Simulation summary

Within EV93, TiNbO4 [No. 119] (on the lattice of HfNbO4) (remark: doubtful: the cells may be in different spin or electronic states, so their differences needn't come from the stated change) is found to have a density of states within about 0.2 eV of the Fermi energy of 0.494 states/eV per atom.
Ga$_{2}$TeSe$_{4}$ [C2/m, monoclinic] was studied in SCAN, where its effective mass of electrons equals 0.39 m_0.
Nb8Mn [I4/mmm] was studied in PET-OMat-S (machine-learned potential), where its cell volume per atom equals 17.5 A^3/atom.
Within MACE-MPA-0 (machine-learned potential), RhK$_{3}$O$_{4}$ [I4/mmm, tetragonal] is found to have a cell volume per atom of 18.5 A^3/atom.
TlNa$_{2}$SbO$_{4}$ [I-42m, tetragonal] was studied in SevenNet-l3i5 (machine-learned potential) (remark: doubtful: the cell is unstable against strain in DFT), where its elastic constant C$_{44}$ equals 15.15 GPa, its Poisson's ratio (Hill) equals 0.337, its isotropic aggregate V$_{P}$ equals 3.138 km/s, its transverse acoustic velocity v$_{T}$ in polycrystalline form equals 1.555 km/s and its elastic Debye temperature θ$_{D}$ equals 198.4 K.
VHf$_{2}$S$_{6}$ [R-3, rhombohedral] (+3% (0001) biaxial strain, out-of-plane dimension fixed) was studied in PBEsol+DMFT, where its largest persistent d-electron local moment in the paramagnet equals 1.140 μB, its maximum instantaneous local moment of a d shell equals 1.921 μB and its ratio of the quasiparticle effective mass to the band mass equals 2.118.
When unstrained GaSe (phase not stated) is measured, the electron mass is 1.6 m_e (along c). Within rev-vdW-DF2, δ-GaSe [P6$_{3}$mc, hexagonal] (shear strain of +4.5% between the [1-100] and [11-20] directions) is found to have an effective mass of electrons of 0.10 m_0.
CrTi$_{6}$Sb$_{2}$ [Amm2, orthorhombic] (+2% strain applied along the [001] axis) was studied in DFT (PBEsol), where its density of states within about 0.2 eV of the Fermi energy equals 1.074 states/eV per atom, its strain energy equals 1.328 meV/atom and its σ (uniaxial, tension positive) equals 1.780 GPa.
Within DFT (PBEsol), ZnCd$_{2}$Mg$_{3}$Se$_{6}$ [P3m1, trigonal] is found to have a B$_{0}$ of 51 GPa.
Zr$_{2}$OF$_{5}$ [Imm2, orthorhombic] (same cell size and shape as Ti$_{2}$OF$_{5}$) was studied in DFT (PBEsol), where its density of states within about 0.2 eV of the Fermi energy equals 0.641 states/eV per atom.
Mn2GeSe4 [I-42m] was studied in r2SCAN meta-GGA (remark: doubtful: it relaxed to a cell whose proportions differ from the given one's by over 8%), where its E$_{form}$ equals -0.68 eV/atom.
In$_{5}$PBi$_{2}$Sb$_{2}$ [I-4m2, tetragonal] was studied in r2SCAN meta-GGA, where its density of states within about 0.2 eV of the Fermi energy equals 0.041 states/eV per atom.
L10 RhTi was studied in DFT (PBEsol), where its density of states within about 0.2 eV of the Fermi energy equals 1.215 states/eV per atom, its average electron speed at the Fermi level equals 3.579 10⁵ m/s, its Voigt–Reuss–Hill shear modulus equals 55.77 GPa, its Young's modulus (Voigt–Reuss–Hill average) equals 153.7 GPa, its elastic constant C$_{11}$ equals 298.2 GPa and its elastic constant C$_{12}$ equals 148.5 GPa.
Within optPBE-vdW, V3MnIr4 [Cmmm] (remark: doubtful: it includes the strain energy of another functional's geometry) is found to have an E$_{form}$ of -0.47 eV/atom.
Experimentally, C2H2N6O4 (P21/c) at ambient pressure has a volume of 11.47 Å³/atom (293 K, diffraction). Within r²SCAN+D4, C2H2N6O4 [P21/c] (at 3 GPa) is found to have a cell volume per atom of 9.6 A^3/atom.
HfBi$_{2}$CaO$_{6}$ [R3, rhombohedral] (at 8 gigapascals) was studied in HSE06 hybrid DFT, where its calculated direct band gap equals 4.386 eV and its median of the optical transition energies equals 8.184 eV.
Pt$_{3}$GeS$_{4}$ [Pmm2, orthorhombic] was studied in DFT (PBEsol), where its E$_{form}$ equals -0.10 eV/atom.
fcc Ta was studied in vdW-DF-cx, where its density of states within about 0.2 eV of the Fermi energy equals 1.195 states/eV per atom and its average electron speed at the Fermi level equals 5.780 10⁵ m/s.
epsilon1-Cu$_{3}$Ge [Pmmn, orthorhombic] (ε$_{biax}$ = +1% in the (001) plane) was studied in DFT-LDA, where its density of states within about 0.2 eV of the Fermi energy equals 0.261 states/eV per atom.
Within r²SCAN-L, IrV$_{5}$Si$_{2}$ [P-4m2, tetragonal] is found to have a density of states within about 0.2 eV of the Fermi energy of 0.663 states/eV per atom.
GaZn$_{3}$Au$_{4}$Ba$_{2}$ [P-4m2, tetragonal] was studied in MN12-SX, where its density of states within about 0.2 eV of the Fermi energy equals 0.384 states/eV per atom.
MnAg2 [C2/m] was studied in SevenNet-0 (machine-learned potential), where its B$_{0}$ equals 94 GPa.
Within WC, PtNi3Ge2 [P4mm] is found to have a density of states within about 0.2 eV of the Fermi energy of 0.240 states/eV per atom.
Within DFT (PBEsol), Ni$_{3}$Li$_{2}$As [R-3m, rhombohedral] is found to have a density of states within about 0.2 eV of the Fermi energy of 0.524 states/eV per atom.